{"formula": "wurtzite gallium nitride", "sg": "No. 186", "case": "F_i (q = 0), 36-atom cell", "xc": "PBE+D3(BJ)", "calculated largest Eg near the Fermi energy [eV]": 1.899, "calculated energy separation between the highest filled and lowest empty states [eV]": 0.000, "experiment": "undoped GaN (P63mc): band gap 3.4 eV (bulk)"}
{"formula": "rock-salt lithium bromide", "xc": "DFT (LDA)", "calculated energy band gap [eV]": 5.1, "experiment": "band gap 7.6 eV (NaCl structure)"}
{"formula": "orthorhombic tantalum pentoxide (Ta2O5)", "sg": "No. 65", "case": "(0 1 0) facet, 19.5 Å film", "xc": "DFT-r2SCAN", "E_surf [J/m^2]": 0.8}
{"formula": "SnSi5C6", "sg": "P3m1", "case": "neutral Si-on-Sn antisite, 48-atom cell", "xc": "DFT (LDA)", "calculated largest Eg near the Fermi energy [eV]": 1.151, "calculated energy separation between the highest filled and lowest empty states [eV]": 1.151}
{"formula": "MgCdSSe", "sg": "P3m1", "case": "neutral S-on-Se antisite, 36-atom cell, from the pure elements", "xc": "DFT-r2SCAN", "formation energy [eV]": -0.3}
{"formula": "cubic Fe7Ru", "sg": "No. 229", "case": "v_Fe (q = 0) (next to 8 Fe), 32-atom cell", "xc": "DFT-PBEsol", "density of states within about 0.4 eV of the Fermi energy [states/eV per atom]": 1.043, "degree of spin polarisation around EF [%]": 22.75, "net spin magnetic moment per cell [μ_B]": 64.45, "max. atomic spin moment ms [μ_B]": 2.398}
{"formula": "AuGa", "sg": "Pnma", "case": "(100) surface, 9.3 Å film", "xc": "DFT-PBE", "density of states within about 0.2 eV of the Fermi energy [states/eV per atom]": 0.381}
{"formula": "rhombohedral InGaNAs (11-20)", "sg": "No. 160", "case": "3.7 Å film", "xc": "r2SCAN+D3(BJ)", "remark": "doubtful: it includes the strain energy of another functional's geometry", "E_surf [J/m^2]": 0.1}
{"formula": "orthorhombic W3Ge2Si4 (0 1 0)", "sg": "No. 42", "case": "6.9 Å film", "xc": "DFT-PBEsol", "density of states within about 0.2 eV of the Fermi energy [states/eV per atom]": 0.689}
{"formula": "orthorhombic HZO (HfZrO4)", "sg": "No. 59", "xc": "r2SCAN+rVV10", "calculated largest Eg near the Fermi energy [eV]": 4.772, "calculated energy separation between the highest filled and lowest empty states [eV]": 4.772}
{"formula": "D019 WCo3", "sg": "P63/mmc", "case": "neutral N interstitial, 24-atom cell, W-rich", "xc": "MACE-MPA-0 (machine-learned potential)", "formation energy [eV]": 0.7}
{"formula": "trigonal niobium disilicide (NbSi2)", "sg": "No. 151", "xc": "optB88-vdW", "density of states within about 0.4 eV of the Fermi energy [states/eV per atom]": 0.316}
{"formula": "LuGaO3", "sg": "C2/m", "case": "(001) surface, 17.9 Å film", "xc": "MACE-MPA-0 (machine-learned potential)", "E_surf [J/m^2]": 1.5}
{"formula": "α-NaFeO2-type potassium bismuth sulfide", "case": "Cu_i (q = 0), 28-atom cell, from the pure elements", "xc": "r2SCAN+D4", "formation energy [eV]": 2.0}
{"formula": "trigonal W2S3Se", "sg": "No. 156", "case": "Se_S (q = 0) (site 2 of 3), 24-atom cell", "xc": "rev-vdW-DF2", "calculated largest Eg near the Fermi energy [eV]": 0.784, "calculated energy separation between the highest filled and lowest empty states [eV]": 0.784}
{"formula": "TiPdSi2", "sg": "P21/m", "case": "(010) surface, 7.0 Å film", "xc": "DFT-r2SCAN", "E_surf [J/m^2]": 1.4}
{"formula": "monoclinic hafnium trialuminide (HfAl3)", "sg": "No. 12", "case": "Mo_Hf, 1 in 8", "xc": "DFT-PBEsol", "density of states within about 0.4 eV of the Fermi energy [states/eV per atom]": 0.332}
{"formula": "rhombohedral barium titanate", "sg": "No. 160", "xc": "SevenNet-0+D3(BJ) (machine-learned potential)", "average volume per atom [Å^3/atom]": 13, "experiment": "volume 12.84 Å³/atom (diffraction)"}
{"formula": "wolframite indium tantalate (0 1 0)", "case": "11.6 Å film", "xc": "SevenNet-0 (machine-learned potential)", "E_surf [J/m^2]": 0.7}
{"formula": "Fe9CoPt2", "sg": "P2/m", "xc": "DFT (LDA)", "remark": "doubtful: it includes the strain energy of another functional's geometry", "formation energy [eV/atom]": 0.1}
{"formula": "Hf2Mo2C3", "sg": "R3m", "case": "Nb substituting for Mo (3-fold site), 1 in 8", "xc": "DFT-PBEsol", "substitution energy [eV]": -0.5}
{"formula": "tetragonal RuGa3 (1 0 0)", "sg": "No. 136", "case": "16.0 Å film", "xc": "DFT (LDA)", "⟨dNN⟩ [Å]": 2.426, "separation of the film's two opposite outermost atomic planes [Å]": 14.35, "smallest interatomic separation [Å]": 2.383}
{"formula": "rhombohedral aluminum monoxycarbide (Al2CO)", "sg": "No. 160", "case": "(11-20) facet, 4.8 Å film", "xc": "DFT-PBEsol", "electron work function [eV]": 4.6}
{"formula": "Si2AsP", "case": "As_P (q = 0) (site 1 of 3) in a sheet, 36-atom cell, from the pure elements", "xc": "PET-OMat-S (machine-learned potential)", "formation energy [eV]": 0.2}